DFT results

## SnSiO4 (Cmmm), neutral Si vacancy defect (VSi), 24-atom simulation cell, +1.5% equibiaxial strain parallel to (001), a {001} plane of the underlying tetragonal lattice
LDA results
largest spin moment on one atom: 0.621 μB

## Co3O4 (I41/amd), neutral Co vacancy defect (VCo) (4-fold site), periodic cell with 28 atoms
PBE results
largest spin moment on one atom: 2.451 μB

## tolbachite (CuCl2) (C2/m), sheet, 2 layers
LDA results
largest spin moment on one atom: 0.372 μB

## MnFe5Se6 (P-3m1)
HSE06 results
largest spin moment on one atom: 4.117 μB

## BiSbFe2O6 (R3)
PBE results
largest spin moment on one atom: 3.720 μB

## PbBiFeTiO6 (Imm2)
BLYP results
largest spin moment on one atom: 3.509 μB

## BaSrRuSnO6 (I-4)
r2SCAN results
largest spin moment on one atom: 1.491 μB

## MnBi2Te4 (R-3m)
LDA results
largest spin moment on one atom: 4.083 μB
observed: ordered moment 4.04 μB (for Mn, 10 K, neutron powder diffraction)

## beta-BaFe2S4 (I4/m)
WC results
largest spin moment on one atom: 2.682 μB

## Ti2SiGeO8 (Immm), Er substituting for Ti, 1 in 6
PBEsol results
largest spin moment on one atom: 3.081 μB

## Ti3VO8 (C2/m)
PBEsol results
largest spin moment on one atom: 0.663 μB

## (0 1 0) CrF2 surface (P21/c), 11.6 Å thick
PBE+U results
largest spin moment on one atom: 3.840 μB

## LuAgV4O12 (P-1), neutral V interstitial, 36-atom cell
PBEsol results
remark: doubtful
largest spin moment on one atom: 0.912 μB

## TiN, thin film exposing the (11-20) face, roughly 7 Å in thickness, outermost Ti sites occupied by Cr
PBEsol results
remark: doubtful
largest spin moment on one atom: 1.632 μB

## Cr4O4BrCl3, 2D slab
HSEsol results
largest spin moment on one atom: 2.458 μB

## CoIr2 (C2/c), (001) surface, 6.5 Å film
PBEsol results
remark: doubtful
largest spin moment on one atom: 1.475 μB

## HAl5O8 (P63mc), Sn-on-Al substitution (SnAl) (site 2 of 3), 1 of 10 replaced
r2SCAN results
remark: doubtful
largest spin moment on one atom: 0.143 μB

## Mn3NiF8 (P2/m)
r2SCAN results
largest spin moment on one atom: 4.600 μB

## FeCoP2S6 (C2)
LDA results
largest spin moment on one atom: 3.044 μB

## (1 0 0) HfVO4 surface (P-421m), 7.0 Å thick
WC results
largest spin moment on one atom: 1.583 μB

## Ni20B6Sn3 (Fm-3m), neutral Ni vacancy defect (VNi) (3-fold site), periodic cell with 29 atoms
WC results
largest spin moment on one atom: 0.001 μB

## MnBi2Se2Te2, 2D slab
PBE results
largest spin moment on one atom: 4.193 μB

## pyrophanite (MnTiO3) (R-3)
LDA results
largest spin moment on one atom: 4.571 μB
observed: ordered moment 4.55 μB (powder, for Mn, 4.2 K, neutron diffraction)

## LiFeTiO4 (C2)
PBE results
largest spin moment on one atom: 3.694 μB